[DFT-LDA] Sr₂OsBiO₆ (R3̄): mean atomic volume = 14.0 Å³/atom
[r2SCAN meta-GGA] Hf₃Zr₃PdSb₂ (P6̄2m), +1.5% biaxial strain in the (0001) plane: mean atomic volume = 21.9 Å³/atom
[DFT-LDA] L12 Ni₃Fe (Pm3̄m): mean atomic volume = 10.3 Å³/atom; vs expt.: volume = 11.14 Å³/atom (diffraction)
[MACE-MPA-0 (machine-learned potential)] FeCo5Li2 (I4/mmm): mean atomic volume = 11.6 Å³/atom
[PET-OMat-S (machine-learned potential)] orthorhombic MnAl₆, -1.6% uniaxial strain along [010]: mean atomic volume = 15.2 Å³/atom
[r2SCAN meta-GGA] 4H-zinc sulphide, started as P63mc: mean atomic volume = 19.6 Å³/atom; vs expt.: volume = 19.81 Å³/atom (4-layer polytype, diffraction)
[DFT (PBEsol)] PuGa2 (P6/mmm): mean atomic volume = 19.4 Å³/atom
[DFT (PBEsol)] AuAgIn₂ (P3m1), at 4 GPa: mean atomic volume = 19.5 Å³/atom
[vdW-DF3-opt1] Tl₂TeCl₄I₂ (I4/m): mean atomic volume = 31.3 Å³/atom
[r2SCAN+D3(BJ)] sulphur trioxide (P4̄2₁c), at 4 GPa: mean atomic volume = 11.4 Å³/atom; vs expt.: SO3 (Pna21) at ambient pressure: volume = 14.49 Å³/atom (diffraction)
[r2SCAN meta-GGA] InCrFBrCl (Pmm2), spins ferromagnetic: mean atomic volume = 22.3 Å³/atom
[SCAN+rVV10] NaVN₂ (Fd3̄m): mean atomic volume = 17.0 Å³/atom
[BLYP+D3(BJ)] Mg4SSe3 (Pmm2): mean atomic volume = 24.8 Å³/atom
[r2SCAN meta-GGA] Al₆C₃N₂ (R3̄m): mean atomic volume = 11.2 Å³/atom; vs expt.: volume = 11.08 Å³/atom (diffraction)
[SG4] Sn5STe4 (Imm2), at 6 GPa: mean atomic volume = 26.5 Å³/atom
[DFT (PBEsol)] MoTlOF₂ (P4/mmm) (remark: doubtful): mean atomic volume = 14.2 Å³/atom
[r2SCAN meta-GGA] Cr4WC4N (R-3m): mean atomic volume = 9.3 Å³/atom
[DFT (PBEsol)] TaIn2 (P6222): mean atomic volume = 20.4 Å³/atom
[optB88-vdW] Pd2AuSn (P4/mmm): mean atomic volume = 17.3 Å³/atom
[DFT (PBEsol)] copper indium diselenide (Ima2), Ima2 order: mean atomic volume = 24.0 Å³/atom; vs expt.: CuInSe2 (I-42d): volume = 24.26 Å³/atom (diffraction)
[r2SCAN meta-GGA] Ga₂AlN₂As (P3m1): mean atomic volume = 14.4 Å³/atom
[r2SCAN+rVV10] CdPb₂Br₆ (R3̄m): mean atomic volume = 32.7 Å³/atom
[CHGNet 0.3.0 (machine-learned potential)] FeCoSi (Pnma), at 10 GPa: mean atomic volume = 10.2 Å³/atom
[r2SCAN meta-GGA] K₂ScTlCl₆ (R3), R3 order with 100% unlike pairs: mean atomic volume = 31.5 Å³/atom